formula	symmetry	case	experiment	theory	volume [Å³ per atom]
SnHfSiO6	P2, #3	-	-	PBEsol	19.9
BaCl2	P-62m	-	BaCl2 (Fm-3m): volume 32.95 Å³/atom (diffraction)	PBE+D3(BJ)	28.8
ordered NiGe0.5Si0.5	Pmc21, #26	biaxially strained by -3% in the (001) plane	-	PET-MAD-S 1.6 (machine-learned potential)	12.3
L12 Mg3In	Pm-3m	-	-	PBE	22.7
LiCdH2	P4/mmm, #123	pressure: 10 GPa	-	r2SCAN+D3(BJ)	9.9
RbLaCuO3	Imm2, #44	pressure: 4 GPa	-	PBEsol	14.7
CdZnSSe	P3m1, #156	-	-	PBEsol	23.4
SiWO5	Pm, #6	biaxially strained by +1% in the (001) plane	-	MACE-MPA-0 (machine-learned potential)	14.3
ThAu	Cmcm	+1% biaxial strain in the (001) plane	-	r2SCAN	26.3
4H-SiC	-	biaxially strained by -0.8% in the (11-20) plane	unstrained SiC (R3m): volume 10.33 Å³/atom (diffraction)	PET-OMAD-S (machine-learned potential)	10.2
L21 Ni2CuSn	-	uniaxially strained by +2.4% along [111]	unstrained Ni2CuSn (Fm-3m): volume 13.05 Å³/atom (diffraction)	PET-MAD-S 1.6 (machine-learned potential)	13.1
Li3NbS4	P-43m, #215	-	-	PBE	29.0